Compound & Space group & System & Functional & Remark & Result & lab value \\
\hline
Cd4MnPd5 & P4/mmm & spins alternating (100) planes & HSE & - & theoretical band-gap energy 0.00 eV & - \\
F$_{6}$HgRb$_{2}$Ru & Fm$\bar{3}$m, #225 & - & HSE & - & magnetic moment 0.20 μB/atom & - \\
CrFe$_{4}$Pt$_{18}$V & I4/mmm, #139 & (001) biaxial strain, ε = -0.8% & r²SCAN & not the ground state & theoretical band-gap energy 0.00 eV & - \\
MoRu$_{4}$Ti$_{5}$ & P4/mmm, #123 & - & LDA & doubtful: it includes the strain energy of another functional's geometry & E$_{form}$ -0.61 eV/atom & - \\
Fe3Sn2 & R-3m & -1.5% biaxial strain in the (0001) plane & r²SCAN & - & magnetic moment 1.35 μB/atom & Fe3Sn2 (R-3m): net moment 1.26 μB/atom (roughly, at 5 K, by magnetometry, on a single crystal) \\
CCl$_{3}$F$_{3}$Si & C2/m, #12 & 3 GPa & LDA & - & volume 16.1 Å^3/atom & CCl3F3Si (C2/m) at ambient pressure: volume 21.24 Å³/atom (diffraction) \\
Pt$_{2}$Se$_{3}$Te$_{3}$Ti & P3m1, #156 & - & r²SCAN+rVV10 & - & volume 24.2 Å^3/atom & - \\
Ag$_{2}$HgSe$_{3}$SnTe & Cm, #8 & - & HSE12 & - & theoretical band-gap energy 0.67 eV & - \\